HSE06 run on MoC [Cmcm] finished: atomic volume = 11.0 A^3/atom
GAM run on SrLaPd2 [P4/mmm] finished: compression modulus = 40 GPa
PBEsol run on MnRu2Al [R-3m] finished: atomic volume = 12.8 A^3/atom
PET-OMAD-S (machine-learned potential) run on RbY2CsS4 [P-6m2] finished: frequency of the lowest Γ-point optical mode (negative values denote imaginary frequencies) = 48.78 cm⁻¹
optB86b-vdW run on AuAgSb4 [P2/m] (remark: doubtful: it includes the strain energy of another functional's geometry) finished: E_form = 0.04 eV/atom
HSE06 run on CaF2-type NiSi2, biaxially strained by +1.5% in the (110) plane finished: atomic volume = 13.2 A^3/atom [lab value: unstrained NiSi2 (Fm-3m): volume 13.17 Å³/atom (diffraction)]
r²SCAN run on AgAlSnTe4 [I-4] finished: hole effective mass (harmonic mean over directions) = 0.270 m0
PBEsol run on Sr2Ir3Rh [R-3m] finished: unit-cell edge length a = 5.347 Å, cell length c = 13.48 Å, D_calc = 12.76 g/cm^3, average distance from each atom to its closest neighbor = 2.837 Å
PET-OMat-S (machine-learned potential) run on SnCd2Zn3Te6 [P3m1] finished: E_form = -0.38 eV/atom
LDA run on HfO2 [P42/nmc], [001]–[110] shear strain: +1.8% (remark: without LO-TO splitting) finished: highest phonon wavenumber at q = 0 (without LO–TO splitting) = 677 cm⁻¹ [lab value: unstrained HfO2 (P21/c): highest zone-centre phonon 773 cm⁻¹ (Raman scattering)]
PBE0+SOC run on InAl4PAs4 [Imm2] finished: theoretical Eg^dir = 2.561 eV
Stillinger-Weber (force field) run on Cd3ZnS3Te [P3m1], -1.5% biaxial strain in the (0001) plane finished: strain energy per atom = 5.261 meV per atom, mean in-plane stress (negative in compression) = -2.295 GPa
PBEsol run on GeS2 [Pna21] finished: atomic volume = 23.2 A^3/atom [lab value: GeS2 (I-42d): volume 22.88 Å³/atom (diffraction)]
HSE06+D3(BJ) run on Zr2SSe2Te [Cm], ε_[010] = -0.5%, uniaxial finished: electronic density of states near the Fermi level (within about 0.2 eV) = 0.044 states/eV per atom, strain energy per atom = 0.224 meV per atom, σ_uniaxial (tensile > 0) = -0.532 GPa
TM run on RbCdIrBrCl5 [P1] finished: E_form = -1.10 eV/atom
PBEsol run on LaBi2O4Cl [P4/mmm] finished: theoretical band gap = 1.16 eV [lab value: LaBi2O4Cl (P21/c): band gap 2.79 eV (powder, optical absorption edge)]
PBEsol run on ordered Hg0.25Mg0.75S [R3m] finished: elastic modulus C13 = 40.52 GPa, elastic modulus C33 = 90.77 GPa, elastic modulus C44 = 15.09 GPa, VRH Poisson's ratio = 0.366, polycrystalline longitudinal sound velocity = 4.750 km/s, transverse wave speed cT in a polycrystalline solid = 2.187 km/s
optB88-vdW run on GaAl3P3As [Pm] finished: E_form = -0.62 eV/atom
PBEsol run on Hf2TiRh9 [P-3m1] (remark: without LO-TO splitting) finished: highest phonon wavenumber at q = 0 (without LO–TO splitting) = 246 cm⁻¹
r²SCAN run on Ge4SSe2Te [P2/m] (remark: without LO-TO splitting) finished: highest phonon wavenumber at q = 0 (without LO–TO splitting) = 194 cm⁻¹
r²SCAN run on VSb4 [C2/c] (remark: doubtful: it relaxed to a cell whose proportions differ from the given one's by over 8%; without LO-TO splitting) finished: highest phonon wavenumber at q = 0 (without LO–TO splitting) = 234 cm⁻¹
PBEsol+DMFT run on FeN4 [P-1] finished: largest screened d-shell local moment in the paramagnetic phase = 0.267 μB, maximum equal-time d-shell moment = 1.333 μB, quasiparticle mass renormalization = 1.445
TASK run on CN [Pnnm] finished: theoretical band gap = 4.21 eV
PBEsol run on RbCdYF6 [P312] finished: εs = 6.0